First-principles data

We ran DFT (PBE) on ScIr₃H (No. 221) and found that its atomic volume is 12.8 A^3/atom.
When K₃Mo₆Te₆F (No. 187) is calculated with r2SCAN+rVV10, the atomic volume is 29.6 A^3/atom.
When LiAl(SO₄)₂ (lithium aluminum sulfate) (No. 81) is calculated with hybrid DFT (HSE06), the atomic volume is 15.3 A^3/atom.
We ran DFT (r2SCAN) on MnV2N3 (P-62m) (no spin) and found that its atomic volume is 8.2 A^3/atom.
We ran r2SCAN+rVV10 on Ag₂TcI₆ (No. 162) and found that its atomic volume is 32.1 A^3/atom.
When Cs₃AgF₆ (No. 139) is calculated with r2SCAN+rVV10, the atomic volume is 21.4 A^3/atom.
When hexagonal lanthanum hydroxide is calculated with r2SCAN+rVV10, the atomic volume is 10.0 A^3/atom.
When Mg₄As₂Te (No. 166) is calculated with r2SCAN+rVV10, the atomic volume is 22.4 A^3/atom.
When PdPS (palladium phosphide sulfide) (No. 36) is calculated with DFT (r2SCAN), the atomic volume is 19.0 A^3/atom.
When Cs3TlSn4 (Ama2) is calculated with DFT (PBE), the atomic volume is 50.1 A^3/atom.
We ran r2SCAN+rVV10 on Cs₂HgSnPo₄ (No. 121) and found that its atomic volume is 41.0 A^3/atom.
When trigonal lithium hexafluorozirconate is calculated with DFT (r2SCAN), the atomic volume is 10.9 A^3/atom. In experiments on it, the volume is 11.12 Å³/atom (diffraction).
When Al₂Ti₂O₇ (No. 8) is calculated with DFT (r2SCAN), the atomic volume is 10.5 A^3/atom.
When half-Heusler TaIrSn is calculated with DFT (r2SCAN), the atomic volume is 19.8 A^3/atom.
We ran DFT (r2SCAN) on NaMnIO6 (P312) and found that its atomic volume is 12.4 A^3/atom.
We ran DFT (r2SCAN) on ScTi₃B₅O (No. 63) (non-spin-polarized) and found that its atomic volume is 9.4 A^3/atom.
We ran r2SCAN+rVV10 on SrTh2GeSe3 (Cc) and found that its atomic volume is 26.0 A^3/atom.
We ran DFT (r2SCAN) on Na₄CuMn₅O₁₀ (No. 2) and found that its atomic volume is 10.6 A^3/atom.
We ran DFT (PBE) on W₅AlC₆ (No. 166) and found that its atomic volume is 10.3 A^3/atom.
We ran DFT (PBE) on Li3FeS4 (I-42m) and found that its atomic volume is 19.9 A^3/atom.
We ran r2SCANh on BaLu₂O₄ (No. 227) and found that its atomic volume is 16.7 A^3/atom.
When MoO3 (Pm) is calculated with r2SCAN+rVV10, the atomic volume is 13.1 A^3/atom. Measurements on MoO3 (Pnma) find a volume of 12.69 Å³/atom (diffraction).
When FePO4 (I-4) is calculated with DFT (r2SCAN), the atomic volume is 16.6 A^3/atom. Measurements on FePO4 (P3121) find a volume of 13.94 Å³/atom (diffraction).
We ran r2SCAN+U on Li₂Fe₂(PO₄)(P₂O₇) (No. 1) and found that its atomic volume is 10.9 A^3/atom.